First-principles data

When ReMoP2Cl2 (space group P-6m2, no. 187) (at 4 GPa) is calculated with PBE+D3(BJ), the DOS within ~0.2 eV of E_F is 0.783 states/eV per atom. When the hafnium zirconium titanium sulfide Hf2ZrTiS8 (space group P2/m, no. 10) (+4.5% uniaxial strain along [010], other dimensions held) is calculated with PBE+D3(BJ) (remark: without LO-TO splitting), the highest optical phonon frequency at Γ is 333 cm⁻¹. When α-aluminum trihydride (+1% uniaxial strain along [0001]) is calculated with r2SCAN (remark: without LO-TO splitting), the highest optical phonon frequency at Γ is 2049 cm⁻¹. We ran PBE on Ba2TiSnO6 (space group Amm2) (+2% uniaxial strain along [001]) and found that its cell volume per atom is 14.2 A^3/atom. When the lead zinc sulfide PbZnS2 (space group P-4m2, no. 115) is calculated with BLYP (remark: doubtful), the directional harmonic mean hole mass ⟨1/m_h*⟩⁻¹ is 0.675 mₑ. When TiCrCN (space group Cm, no. 8) (at 1.5 GPa) is calculated with PBEsol, the DOS within ~0.4 eV of E_F is 0.403 states/eV per atom and the max. atomic spin moment m_s is 1.703 μ_B. When VTiSi2 (space group Cmmm) (+3% uniaxial strain along [001]) is calculated with LDA, the cell volume per atom is 13.2 A^3/atom. We ran PET-MAD-S 1.6 (machine-learned potential) on Zr2CSn MAX phase (+1.6% uniaxial strain along [11-20]) and found that its E(ε) − E(0) is 2.545 meV per atom and its uniaxial stress (+ tensile, − compressive) is 2.821 GPa. When Pb3STe2 (space group I4/mmm, no. 139) (-1.2% uniaxial strain along [001]) is calculated with PBEsol, the calculated lowest direct bandgap is 0.187 eV. We ran PBE on the aluminum zirconium tantalum carbide AlZrTaC3 (space group C2/c, no. 15) and found that its ρ is 8.106 g/cm3, its average nearest-neighbour interatomic distance is 2.211 Å, its unit-cell parameter a is 5.453 Å, its b is 9.665 Å, its cell length c is 5.513 Å and its β angle of the conventional unit cell is 109.0 deg. We ran HSE06@PBE on tetragonal thallium indium telluride (space group I4/mcm, no. 140) (+3% shear strain between [100] and [001]) and found that its calculated band gap is 1.03 eV. When unstrained TlInTe2 (I4/mcm) is measured, the band gap is 0.86 eV (indirect). We ran PBEsol on PTaO4 (space group Cmmm) (+3% uniaxial strain along [010]) and found that its unit-cell parameter a is 6.478 Å, its b is 6.751 Å, its cell length c is 2.649 Å, its ρ is 7.912 g/cm3, its average nearest-neighbour interatomic distance is 1.785 Å and its minimum first-shell distance around O is 1.705 Å. We ran PET-OMat-S (machine-learned potential) on Mg7V intermetallic (space group I4/mmm, no. 139) (+1.2% biaxial strain in the (110) plane) (remark: doubtful) and found that its E(ε) − E(0) is 0.391 meV per atom and its average in-plane normal stress (+ tensile, − compressive) is 0.151 GPa. When PtRh2Ni3Al6 intermetallic (space group Pmm2, no. 25) is calculated with revPBE, the DOS within ~0.4 eV of E_F is 0.449 states/eV per atom. We ran WC on AlNbO4 (space group P-4m2) and found that its formation enthalpy is -2.71 eV/atom. We ran PBE+D3(BJ) on InB5N6 (space group P-6m2) and found that its ρ is 3.104 g/cm3, its average nearest-neighbour interatomic distance is 1.628 Å, its unit-cell parameter a is 2.820 Å, its cell length c is 19.65 Å and its mean In-site bond distance (CN = 3) is 1.628 Å. When Ti2PtAl5 intermetallic (space group P2, no. 3) (on the lattice of Ti2NiAl5) is calculated with PBEsol, the average nearest-neighbour interatomic distance is 2.691 Å and the mean Pt-site bond distance (CN = 12) is 2.760 Å. When chalcopyrite lithium gallium ditelluride (space group I-42d, no. 122) is calculated with PBE+D3, the elastic tensor component C13 is 29.83 GPa, the elastic tensor component C33 is 48.43 GPa, the elastic tensor component C44 is 22.59 GPa, the ν_H is 0.306, the longitudinal sound speed in the polycrystalline material is 3.487 km s⁻¹ and the polycrystalline shear wave velocity is 1.845 km s⁻¹. We ran PBEsol on the strontium calcium tin oxide SrCaSn2O6 (space group P4/mmm, no. 123) (remark: without LO-TO splitting) and found that its highest optical phonon frequency at Γ is 788 cm⁻¹. When zirconium(IV) molybdate (space group P-3m1, no. 164) is calculated with rSCAN, the calculated lowest direct bandgap is 3.574 eV. We ran PET-OMat-S (machine-learned potential) on Fe2Co3Au3 intermetallic (space group Pmmm, no. 47) and found that its lowest zone-centre optic mode frequency (negative when imaginary) is 68.21 cm⁻¹. When ordered Sc0.5In0.5N (space group R-3m, no. 166) is calculated with MACE-MPA-0 (machine-learned potential), the lowest zone-centre optic mode frequency (negative when imaginary) is 93.12 cm⁻¹. We ran PBE on RuRhCo2 intermetallic (space group P3m1, no. 156) (-1.5% biaxial strain in the (0001) plane) and found that its net magnetization is 0.79 μ_B/atom. When the cesium nickel chromium fluoride Cs2Ni3CrF12 (space group R-3m, no. 166) is calculated with r2SCAN, the max. atomic spin moment m_s is 2.830 μ_B. We ran HSE06@PBE on the indium gallium nitride InGa5N6 (space group Cm, no. 8) (+2% uniaxial strain along [001]) and found that its calculated band gap is 2.22 eV. We ran SevenNet-l3i5+D3(BJ) (machine-learned potential) on tungsten(IV) sulfide (space group P6_3/mmc, no. 194) and found that its cell volume per atom is 17.5 A^3/atom. In the lab, it shows a volume of 17.68 Å³/atom (diffraction). We ran PBE0@PBE on the barium strontium zirconium oxide BaSrZr2O6 (space group P4/mmm, no. 123) and found that its calculated lowest direct bandgap is 5.910 eV. We ran rev-vdW-DF2 on CdI2-type stannic selenide (+1.5% biaxial strain in the (0001) plane) and found that its lowest zone-centre optic mode frequency (negative when imaginary) is 123.5 cm⁻¹. When Li2PtPdZn4 intermetallic (space group R-3m, no. 166) is calculated with PBEsol, the B_0 is 127 GPa. We ran PET-OMat-S (machine-learned potential) on the indium gallium aluminum nitride InGaAlN3 (space group P3m1, no. 156) and found that its lowest zone-centre optic mode frequency (negative when imaginary) is 92.13 cm⁻¹. When δ-zirconium(II) hydride (space group Fm-3m, no. 225) is calculated with PBE (remark: doubtful: the cell is unstable against strain in DFT), the elastic tensor component C11 is 92.59 GPa, the elastic tensor component C12 is 156.8 GPa and the elastic tensor component C44 is -30.94 GPa. When Fe2CuNi5 intermetallic (space group Pmmm, no. 47) (+1% biaxial strain in the (001) plane) is calculated with PBE, the cell volume per atom is 11.4 A^3/atom.